Simulation summary

Co5CuAl6 in Cmmm by r2SCAN (remark: doubtful) => volume 11.7 Å³/atom
Sr2HfPt4Ga3 in P-4m2 by SevenNet-l3i5 (machine-learned potential) => volume 20.8 Å³/atom
triclinic CuWO4, at 6 GPa by PET-OMat-S (machine-learned potential) => volume 11.0 Å³/atom; vs measured: CuWO4 (P-1) at ambient pressure: volume 11.02 Å³/atom (diffraction)
Fr2PdF6 in Fm-3m by SCAN+rVV10 => volume 20.5 Å³/atom
Pb3Cd2Se5 in R-3m by HSE06 => volume 26.6 Å³/atom
Cd3HgS4 in Amm2, +1.5% biaxial strain in the (010) plane by AM05 => volume 26.9 Å³/atom
Al2SnSe in I-42d, at 4 GPa by r2SCAN => volume 25.1 Å³/atom
Zr4Ta2SiC4 in C2/m, at 4 GPa by SevenNet-l3i5 (machine-learned potential) => volume 14.4 Å³/atom
AgTeS2 in Pmn21, at 2 GPa by PBEsol => volume 21.8 Å³/atom
MgHg4S3Se2 in R3m by HSE12 => volume 26.5 Å³/atom
W2HfS2Se2Te2 in P3m1 by r2SCAN+D3(BJ) => volume 22.2 Å³/atom
CuAuLi8 in I41/a, +1% biaxial strain in the (001) plane by LDA+SOC => volume 14.7 Å³/atom